Calculated properties

At the r2SCAN+D3(BJ) level, C₃Se₈ (P1̄) (pressurized to 1.5 GPa) shows a calculated band gap of 1.06 eV.

At the vdW-DF3-opt2 level, Ta3NbO10 (Cm) (-1.6% biaxial strain in the (001) plane) shows a calculated band gap of 2.33 eV.

At the DFT-LDA level, Mg4GaSn5 (P4/mmm) shows a calculated band gap of 0.00 eV.

According to DD-r2SCANH, CH₄N₂Se (Pmc2₁) (pressurized to 3 GPa) has a calculated band gap of 4.85 eV.

According to HSE, Hg₃BeSeTe₃ (Amm2) (pressurized to 2 GPa) has a calculated band gap of 0.62 eV.

At the LAK level, Ge2Si3 (Imma) shows a calculated band gap of 0.95 eV.

At the HSE level, YAgSSe (P21) (at 2 GPa) shows a calculated band gap of 1.94 eV.

According to DFT-LDA, Al₃Fe₅ (Im3̄m) (biaxial ε∥ = +2%, (001) plane) has a calculated band gap of 0.00 eV.

At the evGW@r2SCAN level, Al₂IBr (C2/m) (constrained to the Ga₂IBr lattice) shows a calculated band gap of 1.71 eV.

According to HSE12, AlGaO₃ (Cmc2₁) has a calculated band gap of 5.49 eV. When AlGaO3 (alloy, R-3c) is measured, the band gap is 6.45 eV (film, XPS energy-loss onset).

At the HSE level, orthorhombic perovskite MoSrO₃ (Imma) (biaxial ε∥ = -0.8%, (001) plane) (remark: doubtful) shows a calculated band gap of 0.00 eV.

According to TASK, PbAt₂ (R3̄m) has a calculated band gap of 2.84 eV.